Calculated properties

According to Boltzmann equation in the hybrid HSE06, disilicon dinitride oxide in #60 (temperature: 300) has an orientationally averaged κ_ph at room temperature from the BTE with HSE06 force constants of 68.15 W m⁻¹ K⁻¹, a HSE06 lattice thermal conductivity along the least conductive direction at room temperature of 52.8 W m⁻¹ K⁻¹, a κ_ph anisotropy ratio (max/min, 300 K, HSE06-BTE) of 1.49, a phonon ⟨Γ/ω⟩ at room temperature (HSE06, BTE) of 0.39 % and a relative coherence contribution to the lattice thermal conductivity at room temperature (BTE, HSE06) of 0.57 %. According to r²SCAN, the (211) facet of dicobalt boride in #140 has a surface energy σ of 2.61 J m⁻². At the AMSET without the carriers' screening of phonons (r2SCAN's bands fitted to HSE06's, with spin-orbit coupling) level, GaAlSb2 in P-4m2 (temperature: 300, bands: hse06, carriers: electrons, doping: 19) shows a Fröhlich scattering fraction for electrons in the impurity-free crystal at room temperature of 64 %, a Fröhlich scattering rate for electrons in the pristine material at room temperature of 5.1 per ps, a σ (AMSET, n_e = 10¹⁹ cm⁻³, T = 300 K) of 732 S/cm and a S (AMSET, n_e = 10¹⁹ cm⁻³, T = 300 K) of -259 uV/K. In experiments on BP (F-43m), the thermal conductivity is 350 W/(m K) (300 K) and the thermal conductivity is 4.6 W/(cm K) (zincblende). At the r²SCAN level, cubic boron phosphide shows a lattice thermal conductivity along the a axis at room temperature from the Boltzmann transport equation with r2SCAN of 469.91 W m⁻¹ K⁻¹, a κ_ph(300 K) parallel to b from the Peierls–Boltzmann equation at the r²SCAN level of 469.91 W m⁻¹ K⁻¹, a κ_ph ∥ c (300 K, BTE, r2SCAN) of 469.91 W m⁻¹ K⁻¹, a κ-weighted median phonon MFP (r2SCAN, BTE, 300 K) of 632.1 nm, a directionally averaged lattice thermal conductivity κ_l at room temperature for a monoisotopic composition (Peierls–Boltzmann equation, r2SCAN) of 523.36 W m⁻¹ K⁻¹ and a Γ_4ph/Γ_total of heat-carrying phonons at room temperature (r2SCAN, BTE) of 2.0 %. At the PBEsol level, the (111) facet of TiW in #227 shows a surface energy σ of 2.65 J m⁻². According to r2SCAN+U, CuBeCoO3 in R3m has a G of 92 GPa and a Young's modulus of 241 GPa. According to r²SCAN, the (010) facet of Pt3Pb2Sb in #63 has a WF of 4.21 eV. Measurements on AgGaSe2 (I-42d) find a band gap of 1.83 eV. At the r2SCAN+rVV10 level, chalcopyrite silver gallium selenide shows a calculated minimum direct energy gap of 0.84 eV.